Simulation summary

| Formula | Space group | Case | Functional | Volume [A^3/atom] | experiment |
|---|---|---|---|---|---|
| cubic Li$_{2}$PdSb | F-43m, cubic | - | PBE | 16.6 | - |
| tetragonal W$_{2}$TiGeSi$_{5}$ | I4mm, tetragonal | +3% biaxial strain in the (001) plane | PBEsol | 14.4 | - |
| Fe5Co2Ni3 | P2/m | +1% uniaxial strain along [010] | PET-OMat-S (machine-learned potential) | 11.3 | - |
| orthorhombic Zr$_{2}$MoRu$_{3}$Si$_{3}$ | Amm2, orthorhombic | +1.5% biaxial strain in the (001) plane | r2SCAN | 15.5 | - |
| orthorhombic FeCoPdNi | Pmmm, orthorhombic | -1.5% uniaxial strain along [010] | PBE | 12.3 | - |
| trigonal Ga$_{3}$PAsSb | P3m1, trigonal | - | PET-MAD-S 1.6 (machine-learned potential) | 23.9 | - |
| rhombohedral Ni$_{3}$CuAl$_{4}$ | R-3m, rhombohedral | - | EAM (force field) | 13.4 | - |
| W | - | - | PBE | 16.2 | volume 15.85 Å³/atom (diffraction) |